Calculated properties

Calculations on NbIrSr2O6 in #12 with DFT-r2SCAN yield a formation energy of -2.63 eV per atom.

With r2SCAN+rVV10, we obtain for Y11La4S22 in #12 a formation energy of -2.48 eV per atom.

Calculations on potassium metaaluminate in #227 with DFT-r2SCAN yield a formation energy of -2.73 eV per atom. In experiments on KAlO2 (Pbca), the formation enthalpy is -1141 kJ/mol (298 K).

With DFT-HSE06, we obtain for Ga2MgSiN4 in #31 a formation energy of -0.90 eV per atom.

With DFT-r2SCAN, we obtain for CrOs3 in P63/mmc a formation energy of 0.06 eV per atom.

Calculations on B1 vanadium(IV) carbide (spin-paired calculation) with DFT-r2SCAN yield a formation energy of -0.53 eV per atom. Measurements on VC (Fm-3m) find a formation enthalpy of -100.9 kJ/mol (298 K).

Calculations on CdBaAsH in #129 with HSE06+D3 yield a formation energy of -0.77 eV per atom.

With r2SCAN+rVV10, we obtain for Fe3Zr in #194 a formation energy of -0.13 eV per atom.

With r2SCAN+rVV10, we obtain for gamma-CuTi in #129 a formation energy of -0.14 eV per atom. Experiment gives it a formation enthalpy of -22.25 kJ/mol (calorimetry).

With DFT-r2SCAN, we obtain for Ti8ON4 in #166 a formation energy of -1.71 eV per atom.

With DFT-HSE06, we obtain for Cu2ZnSnS4 in Pmn21 a formation energy of -0.58 eV per atom. Measurements on Cu2ZnSnS4 (I-4) find a formation enthalpy of -468 kJ/mol, or -0.606 eV per atom (at 298 K, by reaction calorimetry from simple sulphides).

With DFT-r2SCAN, we obtain for LiNb2O5 in Cmcm a formation energy of -2.76 eV per atom.

With r2SCAN0, we obtain for Ba9Ca17MgO27 in P3m1 a formation energy of -2.94 eV per atom.

With DFT-r2SCAN, we obtain for HfLaSbO6 in #149 a formation energy of -2.95 eV per atom.

With r2SCAN+rVV10, we obtain for Bi15AgGe16Te48 in #5 a formation energy of -0.17 eV per atom.

With DFT-HSE06, we obtain for ZnCd4Te5 in #82 a formation energy of -0.59 eV per atom.

Calculations on Ga6CuPd2 in #164 with DFT-r2SCAN yield a formation energy of -0.33 eV per atom.

Calculations on Ga2PdDy in #63 with DFT-r2SCAN yield a formation energy of -0.87 eV per atom.

Calculations on SnPt5Mn in #123 with DFT-r2SCAN yield a formation energy of -0.46 eV per atom.

Calculations on AuGe2Si21O48 in #5 with PBE0 yield a formation energy of -2.64 eV per atom.

Calculations on Hf8O15 in #1 (spin-paired calculation) with DFT-r2SCAN yield a formation energy of -3.67 eV per atom.

With DFT-r2SCAN, we obtain for In2BeSiN4 in #82 a formation energy of -0.66 eV per atom.

With r2SCAN+rVV10, we obtain for VIn7Se20 in #1 (spin-paired calculation) a formation energy of -0.41 eV per atom.

With PBE0, we obtain for tetragonal BaO2 in I4/mmm a formation energy of -1.94 eV per atom. Experiment gives it a formation enthalpy of -630 kJ/mol (tetragonal, 298 K).

With DFT-r2SCAN, we obtain for InAgTeSe in #24 a formation energy of -0.44 eV per atom.

Calculations on Hg6Cd30BO36 in Cm (no spin) with DFT-r2SCAN yield a formation energy of -1.08 eV per atom.

With DFT-r2SCAN, we obtain for Zr3Te2S4 in #164 a formation energy of -1.52 eV per atom.

Calculations on BePd3P16F48 in F-43m with DFT-r2SCAN yield a formation energy of -2.37 eV per atom.

Calculations on Ni2CeSi3 in #139 with DFT-PBEsol yield a formation energy of -0.73 eV per atom.

With DFT (LDA), we obtain for titanium monosulphide in #187 a formation energy of -1.72 eV per atom. Experimentally, TiS (NiAs type, P63/mmc) has a formation enthalpy of -271.96 kJ/mol (298 K).

Calculations on IrSrO4 in #15 with DFT-r2SCAN yield a formation energy of -1.61 eV per atom.

Calculations on MoPd16Si15 in Cm with DFT-r2SCAN yield a formation energy of -0.42 eV per atom.